DFT results

| crystal | symmetry | system | theory | remark | result | observed |
|---|---|---|---|---|---|---|
| Cd2SnHg3Te6 | Cm | - | r2SCAN meta-GGA | - | shortest bond length from Sn to its first coordination sphere 3.013 Å; distance from tin to the furthest atom in its first coordination sphere 3.126 Å | - |
| Re2AlGaSi2 | I-4m2 | - | DFT-LDA | doubtful: it includes the strain energy of another functional's geometry | formation enthalpy -0.4 eV atom⁻¹ | - |
| rhombohedral Ca2 Rh3 Zn1 | R-3m | - | PET-MAD-S 1.6 (machine-learned potential) | - | lowest Γ-point phonon frequency excluding acoustic modes (imaginary reported as negative) 110.4 cm-1 | - |
| orthorhombic Cr1 Fe1 Ir2 | Pmmm | (001) in-plane biaxial strain of +3%, no out-of-plane cell relaxation | TM | doubtful | calculated E<sub>g</sub> 0.0 eV | - |
| tetragonal Au1 Sc2 Tl1 | P4/mmm | - | mBEEF | - | electronic DOS in a window of about ±0.2 eV centered on the Fermi energy 0.621 states/eV per atom; average Fermi velocity 4.432 10⁵ m/s | - |
| monoclinic Nb1 O6 V1 Zn1 | Cm | +2% uniaxial deformation along [100], cell otherwise fixed | M08-HX | - | calculated E<sub>g</sub>^dir 7.473 eV | - |
| monoclinic Fe1 Ge2 | C2/m | - | DFT (PBEsol) | without LO-TO splitting | top zone-centre optical mode 347 cm-1 | - |
| orthorhombic Ca2 Ga2 O5 | Ima2 | - | HSE06 hybrid DFT | - | calculated E<sub>g</sub> 4.0 eV | - |
| hexagonal Ag1 Au3 Cu3 In1 | P-6m2 | under an applied pressure of 6 GPa | r2SCAN meta-GGA | - | cell parameter a 5.652 Å; unit-cell parameter c 4.424 Å; density 13.62 g/cm^3; mean NN distance 2.743 Å; shortest bond length from Au to its first coordination sphere 2.736 Å; distance from gold to the furthest atom in its first coordination sphere 2.903 Å | - |
| monoclinic Cd3 Cl3 P1 | Pm | - | PET-OMat-S (machine-learned potential) | - | Voigt–Reuss–Hill shear modulus 7.15 GPa; isotropic Young's modulus in the Voigt–Reuss–Hill (VRH) scheme 18.97 GPa; Hill-averaged Poisson ratio 0.326; aggregate compressional wave velocity V<sub>P</sub> 2.820 km/s; polycrystalline transverse sound velocity 1.434 km/s; Debye temperature Θ<sub>D</sub> from the average sound velocity 150.2 K | - |
| CaLuSi2 | Amm2 | - | DFT (PBEsol) | - | formation enthalpy -0.7 eV atom⁻¹ | - |
| orthorhombic Co5 Cr2 Mn1 | Cmmm | - | SOGGA | - | electronic DOS in a window of about ±0.2 eV centered on the Fermi energy 1.137 states/eV per atom | - |
| rhombohedral Hg1 Se3 Te1 Zn3 | R3m | - | PET-OMAD-S (machine-learned potential) | without LO-TO splitting | top zone-centre optical mode 229 cm-1 | - |
| rhombohedral B2 O6 Pt1 Sr1 | R-3 | -3.6% (0001) biaxial strain | SevenNet-0 (machine-learned potential) | - | strain energy per atom 19.73 meV/atom; average in-plane stress (tensile positive) -7.399 GPa | - |
| rhombohedral Hg1 S2 Se2 Zn3 | R3m | +2% (0001) biaxial strain | HSE06 hybrid DFT | - | V/N 24 Å³ per atom | - |
| rhombohedral Ge1 Hf1 Mg2 O6 | R3 | +3.6% uniaxial deformation along [0001], cell otherwise fixed | HSE06 hybrid DFT | - | CBM effective mass 0.44 m_e | - |
| monoclinic Ca2 Pt6 Si1 | C2/m | - | PET-OMat-S (machine-learned potential) | - | B<sub>0</sub> 140 GPa | - |
| rhombohedral Al1 Cu1 | R-3m | - | N12 | - | V/N 13 Å³ per atom | Al1 Cu1 (C2/m): volume 14.03 Å³/atom (diffraction) |
| L12 TiAl<sub>3</sub> | - | (001) in-plane biaxial strain of +1.5%, no out-of-plane cell relaxation | EAM (force field) | - | strain energy per atom 5.966 meV/atom; average in-plane stress (tensile positive) 3.643 GPa | - |
| TiHgS2 | R-3m | on the lattice of ZrHgS2 | HSE06 hybrid DFT | - | calculated E<sub>g</sub> 0.4 eV | - |
| orthorhombic Fe3 Re13 | Amm2 | - | vdW-DF2 | - | electronic DOS in a window of about ±0.4 eV centered on the Fermi energy 0.984 states/eV per atom; spin polarization near E<sub>F</sub> -5.29 %; maximum atom-resolved spin moment 0.824 Bohr magnetons | - |
| monoclinic In1 Se1 Tl1 | C2/m | +1% (001) biaxial strain | TM | - | calculated E<sub>g</sub> 0.0 eV | - |
| trigonal Mn1 Ru2 | P-3m1 | keeping the Fe<sub>2</sub>Mn lattice | DFT-LDA | - | orbital magnetic moment of the most magnetic element 0.006 Bohr magnetons | - |
| rhombohedral F1 N1 Th1 | R-3m | - | HSE06 hybrid DFT | - | Debye temperature Θ<sub>D</sub> from the average sound velocity 355.7 K | - |